Computed values

With SCAN, we obtain for cubic AgNaVF₆ in F4̄3m, no. 216 a largest atomic spin magnetic moment of 1.010 Bohr magnetons.

With HSE12s, we obtain for rhombohedral SbNiF₆ in R3̄, no. 148 (at p = 6 GPa) a largest atomic spin magnetic moment of 1.790 Bohr magnetons.

With r²SCAN+rVV10, we obtain for monoclinic Ag₄Fe₂Sn₂Se₇S in Pm, no. 6 (at p = 2 GPa) a largest atomic spin magnetic moment of 3.349 Bohr magnetons.

Calculations on monoclinic Cu₂NiSnO₄ in P2/m, no. 10 (moments alternating up-down-up-down) with HSEsol yield a largest atomic spin magnetic moment of 1.692 Bohr magnetons and a ΔE with respect to the FM-start solution of -3.338 meV per Ni atom.

Measurements on Sr3Fe3Si2SbO14 (P321) find an ordered moment of 4.31 μB (for Fe, 1.8 K, neutron powder diffraction). Calculations on trigonal Sr₃Fe₃Si₂SbO₁₄ in P321, no. 150 (120° spin configuration) with WC yield a largest atomic spin magnetic moment of 3.975 Bohr magnetons and an energy difference E − E(ferromagnetic start) of -51.48 meV per Fe atom.

With DFT-LDA, we obtain for Cu4CoSi2S7 in C2 (remark: not the ground state) a largest atomic spin magnetic moment of 1.998 Bohr magnetons.

With r²SCAN, we obtain for InNiF6 in R-3 (spins alternating (10-10) planes) (remark: doubtful: the run may have ended in a false, metastable or unconverged electronic or spin state) a largest atomic spin magnetic moment of 2.201 Bohr magnetons.

When unstrained Ba2LaRuO6 (P-1) is measured, the ordered moment is 1.96 μB (powder, for Ru, neutron diffraction). Calculations on rhombohedral Ba₂LaRuO₆ in R3̄, no. 148 (uniaxial [0001] strain of +2%) with r²SCAN yield a largest atomic spin magnetic moment of 2.102 Bohr magnetons, an energy relative to the unstrained structure of 1.762 meV per atom and a uniaxial stress (tension positive) of 1.829 GPa.

Calculations on monoclinic copper(III) fluoride in C2/m, no. 12 (applied [010]–[001] shear of +4.5%) with r²SCAN+D3(BJ) yield a largest atomic spin magnetic moment of 1.124 Bohr magnetons, a median optical transition energy E_med of 3.580 eV, an energy relative to the unstrained structure of 0.933 meV per atom and a τ_shear of 0.548 GPa.

With HSEsol, we obtain for NiTaF6 in I4/mmm a largest atomic spin magnetic moment of 1.009 Bohr magnetons.

Calculations on trigonal KRhAu₃C₆N₆ in P312, no. 149 with HSEsol yield a largest atomic spin magnetic moment of 0.664 Bohr magnetons.

With PBEsol+SOC, we obtain for SrReF6 in R-3 a largest atomic spin magnetic moment of 2.363 Bohr magnetons and a magnitude of the largest atomic orbital magnetic moment of 0.154 Bohr magnetons.